[SCAN] rhombohedral CoMo in R-3m (remark: not the ground state): net spin moment = 0.76 μ_B/atom
[SCAN] matlockite-type BrFPb: hole effective mass m_h* harmonically averaged over directions = 1.281 mₑ
[PBEsol] GeTi3O8 in P312, -1.5% uniaxial strain along [0001]: mean atomic volume = 23.0 Å3/atom
[PBE] monoclinic CCa4I2S in C2/m: formation energy per atom = -1.19 eV/atom
[PBE] rhombohedral HgMgS2 in R3m: stiffness matrix element C13 = 35.01 GPa, stiffness matrix element C33 = 84.74 GPa, stiffness matrix element C44 = 14.98 GPa, Poisson's ratio ν_H in the Hill approximation = 0.352, polycrystalline longitudinal sound velocity = 3.970 km s⁻¹, isotropic aggregate V_S = 1.897 km s⁻¹
[GFN1-xTB (tight binding)] monoclinic AsIn6P4Sb in Cm: lowest zone-centre optic mode frequency (negative when imaginary) = 24.41 1/cm
[optB88-vdW] HfZrBi2ICl, sheet: density of states N(E) averaged over approximately E_F ± 0.2 eV = 0.500 states/eV per atom
[r2SCAN] orthorhombic N5Nb2Ti3 in Immm, +2% biaxial strain in the (001) plane: maximum distance from N to its first-shell neighbors = 2.215 Å, strain perpendicular to the (001) plane = -1.560 %
[BLYP] rock-salt SnS in Fm-3m: mean atomic volume = 27.4 Å3/atom [measured: volume = 24.39 Å³/atom (diffraction)]
[r2SCAN] orthorhombic N8Ta5V3 in Fmm2, +2.25% shear strain between [001] and [100]: density of states N(E) averaged over approximately E_F ± 0.4 eV = 0.094 states/eV per atom, strain-induced change in total energy = 3.786 meV atom⁻¹, shearing stress = 5.359 GPa
[PBEsol] orthorhombic Pb2ZrTiO6 (lead zirconate titanate 50/50) in Pmm2, +4.5% biaxial strain in the (001) plane: mean in-plane stress σ_∥ (positive = tensile) = 4.187 GPa
[rev-vdW-DF2] tetragonal GeO2Sn in P4mm: mass density = 5.762 g/cm3, mean nearest-neighbour distance = 2.141 Å, unit cell dimension a = 3.727 Å, c = 18.53 Å, mean Ge-site bond distance (CN = 4) = 2.114 Å
[PBE] B2 MoW: formation energy per atom = -0.01 eV/atom
[r2SCAN] orthorhombic Ba3O9SnTi2 in Cmmm, at 5 GPa: mean atomic volume = 12.9 Å3/atom
[WC] hexagonal AsBr2PbSc in P-6m2: calculated E_g^dir = 1.111 eV
[r2SCAN] W2Se3S, sheet, +2% biaxial strain in its plane: E_vac − E_VBM = 5.50 eV
[PBEsol] FeB-type zirconium monosilicide, -3% biaxial strain in the (001) plane: maximum distance from Si to its first-shell neighbors = 2.885 Å, strain perpendicular to the (001) plane = 1.600 %
[Stillinger-Weber (force field)] trigonal CdSSeZn in P3m1, +2% biaxial strain in the (0001) plane, other dimensions held: strain-induced change in total energy = 9.483 meV atom⁻¹, mean in-plane stress σ_∥ (positive = tensile) = 3.103 GPa
[PBE] HfTaO4 in Cmmm: density of states N(E) averaged over approximately E_F ± 0.2 eV = 0.438 states/eV per atom, energy per atom referenced to the R-3m structure = -139.1 meV atom⁻¹
[PBEsol] cubic RuTi in Pm-3m, on the lattice of RuAl: density of states N(E) averaged over approximately E_F ± 0.2 eV = 0.244 states/eV per atom, mean Fermi velocity ⟨v_F⟩ = 8.019 10⁵ m/s
[PET-OMat-S (machine-learned potential)] Ti7CN6 in R-3m, -2.4% uniaxial strain along [0001]: mean atomic volume = 9.6 Å3/atom
[r2SCAN] trigonal GeSi2 in P-3m1, +2% biaxial strain in the (0001) plane: hole effective mass m_h* harmonically averaged over directions = 0.210 mₑ, strain-induced change in total energy = 10.88 meV atom⁻¹, mean in-plane stress σ_∥ (positive = tensile) = 3.997 GPa
[r2SCAN] monoclinic SSe3Sn7Te3 in Cm: mean atomic volume = 29.8 Å3/atom
[PBEsol] BiSbSeTe2, ultrathin sheet, +1% biaxial strain in its plane: strain-induced change in total energy = 1.496 meV atom⁻¹, average in-plane stress (tensile positive) = 0.771 N/m